Calculations on Ga3AsBi2 [P4/mmm, no. 123] with DFT-PBEsol yield an electronic density of states near the Fermi level (within about 0.2 eV) of 0.451 states/eV per atom, a Hill-averaged shear modulus GH of 19.06 GPa, a Hill-averaged Young's modulus of 51.63 GPa, a C11 of 96.69 GPa, a C12 of 44.42 GPa and a C13 of 46.52 GPa.
With MS2, we obtain for TlIF6 [R-3m, no. 166] a photon energy at which the absorption coefficient reaches 10 μm⁻¹ of 3.797 eV, a power reflection coefficient at 589 nm of 9.256 %, a real part of the complex refractive index at 589 nm of 1.875, an extinction coefficient κ (λ = 589 nm) of 0.000, a real part of the complex refractive index at 193 nm of 2.438 and an extinction coefficient κ (λ = 193 nm) of 0.403.
Calculations on NiFe2Se4 [C2/m, no. 12] (-0.75% biaxial strain in the (001) plane) with DFT-r2SCAN yield a magnetic moment per atom of 0.70 μB/atom.
Calculations on MnAg2Sn [Fm-3m, no. 225] (on the lattice of MnPd2Sn) with DFT-r2SCAN yield a maximum atom-resolved spin moment of 4.042 μB.
Calculations on MgZnLa2In2 [Immm, no. 71] with PET-MAD-S 1.6 (machine-learned potential) yield a K0 of 53 GPa.
Calculations on La4Rh2Cu3Au [Cm, no. 8] (+2% biaxial strain in the (001) plane) with PET-MAD-S 1.6 (machine-learned potential) yield a volume per atom of 22.7 Å3/atom.
Calculations on TiAl3-type VPt3 with DFT-PBEsol yield an electronic density of states near the Fermi level (within about 0.2 eV) of 0.936 states/eV per atom, a mean Fermi speed of 3.065 10⁵ m/s, a spin polarization P close to the Fermi level of 26.40 %, a maximum atom-resolved spin moment of 0.502 μB, a magnetocrystalline anisotropy energy (positive for an easy axis) of 0.017 meV per atom and a MAE density (easy axis if positive) of 0.188 MJ/m³. In the lab, VPt3 (phase not stated) shows an ordered moment of 1 μB (for V, 1.7 K, atomically ordered).
With DFT-r2SCAN, we obtain for Al2Cu3 [R-3m] an electronic density of states near the Fermi level (within about 0.2 eV) of 0.231 states/eV per atom.
With HSE06+D3, we obtain for SiCl3 [R-3] (at 1.5 GPa) a unit-cell parameter a of 6.044 Å, a length of lattice vector c of 20.19 Å, a theoretical density of 2.096 g/cm3, a mean nearest-neighbor separation of 2.021 Å, a distance from chlorine to the closest atom in its first coordination shell of 2.021 Å and a maximum first-shell Cl–neighbour separation r_max of 2.021 Å.
With DFT-HSE06, we obtain for gittinsite (CaZrSi2O7) a unit-cell parameter a of 6.850 Å, a unit-cell edge length b of 8.697 Å, a length of lattice vector c of 4.693 Å, a theoretical density of 3.632 g/cm3, a mean nearest-neighbor separation of 1.725 Å and a lattice angle β of the conventional cell of 101.7 °. In the lab, it shows a = 6.852 Å (single crystal, single-crystal X-ray diffraction, on the paper's own axes) and a density of 3.63 g/cm³ (gittinsite).
Calculations on Rb2CaSnTe4 [I-42m, no. 121] with M11 yield a calculated electronic band gap of 5.93 eV.
With MACE-MPA-0 (machine-learned potential), we obtain for Mg2Cd3S2Te3 [R3m, no. 160] (remark: without LO-TO splitting) a highest Γ-point phonon frequency of 274 1/cm.
Calculations on CaIrO3-type magnesium metagermanate (-0.5% biaxial strain in the (001) plane) with LAK yield a calculated electronic band gap of 3.74 eV. As measured, unstrained MgGeO3 (Pbca) has an optical gap of 5.68 eV (polycrystal, 295 K, diffuse reflectance).
Calculations on C12H18Cd2Cl4N6S2 [P-1, no. 2] with PET-OMat-S+D3(BJ) (machine-learned potential) yield a volume per atom of 12.1 Å3/atom. Experimentally, C12H18Cd2Cl4N6S2 (P-1) has a volume of 12.17 Å³/atom (150 K, diffraction).
Calculations on W2NbSe4Te2 [P3m1, no. 156] with r2SCAN+rVV10 yield a volume per atom of 23.3 Å3/atom.
With DFT-r2SCAN, we obtain for Ir2CuAl4 [R-3m] (+0.5% biaxial strain in the (0001) plane) a unit-cell parameter a of 4.233 Å, a length of lattice vector c of 19.90 Å, a theoretical density of 8.970 g/cm3, a mean nearest-neighbor separation of 2.506 Å, a distance from iridium to the closest atom in its first coordination shell of 2.487 Å and a maximum first-shell Ir–neighbour separation r_max of 2.889 Å.
With PET-OMat-S (machine-learned potential), we obtain for TaPt6Pb [Amm2, no. 38] a K0 of 183 GPa.
Calculations on Nb10Sn7 [P-31m, no. 162] with PET-OMat-S (machine-learned potential) yield a C44 of 52.66 GPa, a ν (Hill average) of 0.316, a longitudinal wave velocity of the polycrystalline aggregate of 5.109 km/s, a transverse elastic wave velocity in the polycrystal of 2.652 km/s and a Debye characteristic temperature from elastic data of 325.9 K.
Calculations on MgZn6S6Se [R3m, no. 160] with EV93 yield a mh* (harmonic average over directions) of 0.511 m_0.
With DFT-HSE06, we obtain for Mo3Rh [Pm-3n, no. 223] (remark: doubtful: it includes the strain energy of another functional's geometry) a ΔEf of 0.04 eV/atom.
With DFT-HSE06, we obtain for AlBPSb [Pm, no. 6] an electronic density of states near the Fermi level (within about 0.2 eV) of 0.055 states/eV per atom.
Calculations on W2MoSe6 [P-6m2, no. 187] (+0.75% biaxial strain in the (0001) plane) with GFN1-xTB (tight binding) (remark: doubtful: it relaxed to a cell whose proportions differ from the given one's by over 8%) yield a volume per atom of 19.9 Å3/atom.
Calculations on HfMoCN [P3m1] with DFT-PBEsol yield a volume per atom of 11.1 Å3/atom.
Calculations on pyrite-type MgSe2 [Pa-3] with HSE03 yield a calculated electronic band gap of 2.46 eV.
With DFT-PBEsol, we obtain for Hf3FeNi2 [P4/mmm, no. 123] an electronic density of states near the Fermi level (within about 0.2 eV) of 0.809 states/eV per atom.
With DFT-r2SCAN, we obtain for CoIr2Zn [P4mm] (remark: doubtful; without LO-TO splitting) a highest Γ-point phonon frequency of 249 1/cm.
With DFT-PBEsol, we obtain for Sr2AsBr [R-3m, no. 166] a static dielectric constant of 13.1.
Calculations on CsKTeSe [P3m1, no. 156] with PET-OMat-S (machine-learned potential) yield a frequency of the lowest Γ-point optical mode (negative values denote imaginary frequencies) of 42.38 1/cm.
With DFT-PBEsol, we obtain for Pt7Ir [Fm-3m, no. 225] a volume per atom of 14.9 Å3/atom.
Calculations on TiZr3S4Se4 [P3m1, no. 156] (+1% uniaxial strain along [1-100]) with r2SCAN+D3(BJ) yield an E_strain of 0.829 meV per atom and a σ_uniaxial (tensile > 0) of 1.225 GPa.
Calculations on PtF2 [Pa-3] with LAK yield an electronic density of states near the Fermi level (within about 0.4 eV) of 0.670 states/eV per atom.
With DFT-PBEsol, we obtain for a two-dimensional crystal of AgAs2BiSe6 (on the lattice of AgP2BiSe6) a CBM effective mass of 0.11 m_0.